Simulation summary

crystal & space group & system & functional & remark & result & measured \\
\hline
BeNaP & P$\bar{6}$m2, No. 187 & - & DFT (PBEsol) & - & bulk modulus K 53 GPa & - \\
L12 Pt$_3$Sn & - & - & vdW-DF-C09 & without LO-TO splitting & maximum zone-center phonon frequency (no LO-TO splitting) 180 cm-1 & - \\
Cl$_6$IrLiRb$_2$ & I4/m, No. 87 & - & r2SCAN meta-GGA & doubtful & bulk modulus K 28 GPa & - \\
L12 Rh$_3$V & - & under uniaxial strain of +1.5% in the [111] direction & r2SCAN meta-GGA & - & volume 13.6 Å³ per atom & unstrained Rh3V (Pm-3m): volume = 13.55 Å³/atom (diffraction) \\